Crystal & Symmetry & System & Theory & Remark & Result & measured \\
\hline
BiCuS & Pnma & - & DFT-r2SCAN & - & formation energy -0.17 eV/atom & - \\
rhombohedral TlZr2ScC2S2 & R-3m, no. 166 & - & DFT-r2SCAN & - & formation energy -1.10 eV/atom & - \\
(100)-oriented monoclinic PaYSr2O6 surface & P2_1/c, no. 14 & - & DFT-r2SCAN & - & surface energy 1.20 J/m2 & - \\
monoclinic Mo9S26 & Cm, no. 8 & - & DD-r2SCANH with spin-orbit coupling & - & excess of the least direct gap over the band gap by DD-r2SCANH 0.00 eV & - \\
orthorhombic Ga5Fe2Si & Pnnm, no. 58 & - & DFT-r2SCAN & - & density 6.64 g/cm³; energy above competing phases 64 meV/atom; cohesive energy 3.59 eV/atom; states at Fermi level 0.14 per eV per atom & - \\
monoclinic Lu2AgO4H & P2_1/m, no. 11 & - & DFT-r2SCAN & - & density 7.84 g/cm³; energy above competing phases 45 meV/atom; cohesive energy 5.73 eV/atom & - \\
(120)-oriented orthorhombic Au3CuHf4 surface & Pmm2, no. 25 & - & DFT-PBEsol & - & surface energy 1.85 J/m2 & - \\
TiNiSi-type SnPdLa & - & - & DFT-r2SCAN & - & volume 24.6 Å³/atom & - \\
monoclinic TaCuO3 & C2/m, no. 12 & - & r2SCAN+U+rVV10 & - & theoretical least direct gap 2.21 eV & TaCuO3 (R-3c): band gap = 2.23 eV (powder, diffuse reflectance) \\
rhombohedral SiO2 & R-3c, no. 167 & - & DFT-r2SCAN & - & bulk modulus 130 GPa & SiO2 (amorphous): bulk modulus = 37.8 GPa (298 K) \\
KXe34F & P-6m2 & (30-32) surface & r2SCAN+rVV10 & perhaps lowered by a distortion & surface energy 0.05 J/m2 & - \\
triclinic Au2Na8Te5Cl30 & P-1, no. 2 & - & r2SCAN+rVV10 & - & volume 26.6 Å³/atom & - \\
orthorhombic Ni2Co2Fe & Cmmm, no. 65 & - & DFT-r2SCAN & - & largest atomic moment 3.10 μB; magnetisation 1.72 T; size of the spin polarisation at Fermi level 50 %; lead of parallel spins over the best other order 46 meV per magnetic atom & - \\
(010)-oriented orthorhombic TiSbTe surface & Immm, no. 71 & - & DFT-r2SCAN & - & work function 4.83 eV & - \\
Sr2Si5N8 & Pnma & - & r2SCAN+rVV10 & - & volume 12.1 Å³/atom & - \\
Li2CdSnTe4 & I-42m & neutral Cd vacancy, Cd-rich & r2SCAN+rVV10 & - & formation energy 2.72 eV & - \\
Mo2RuB2 & P4/mbm & - & DFT-r2SCAN & - & largest atomic moment 0.73 μB; magnetisation 0.27 T; size of the spin polarisation at Fermi level 21 %; lead of parallel spins over the best other order 15 meV per magnetic atom & - \\
(101)-oriented tetragonal GaZn2CuTe4 surface & I-42m, no. 121 & - & DFT-r2SCAN & - & surface energy 0.44 J/m2 & - \\
rhombohedral Bi2LiNaTe2Se2 & R-3m, no. 166 & neutral missing Bi atom & r2SCAN+rVV10 & - & change of the net moment by a vacancy 0.52 μB & - \\
triclinic W2Pb3Te7 & P1, no. 1 & - & r2SCAN+rVV10 & - & density 8.48 g/cm³; energy above competing phases 54 meV/atom; cohesive energy 3.88 eV/atom; states at Fermi level 0.10 per eV per atom & - \\
monoclinic CoLi2O3 & C2/m, no. 12 & - & r2SCAN+U & - & shear modulus 91 GPa; Young's modulus 221 GPa & - \\
hexagonal Ta4In11Sc12RbSe36 & P-6m2, no. 187 & - & r2SCAN+rVV10 & - & bulk modulus 19 GPa & - \\
Y6Ir17 & P-6m2 & - & DFT-r2SCAN & - & formation energy -0.66 eV/atom & - \\
monoclinic CrWTa5C5 & Cm, no. 8 & - & DFT-r2SCAN & - & bulk modulus 250 GPa & - \\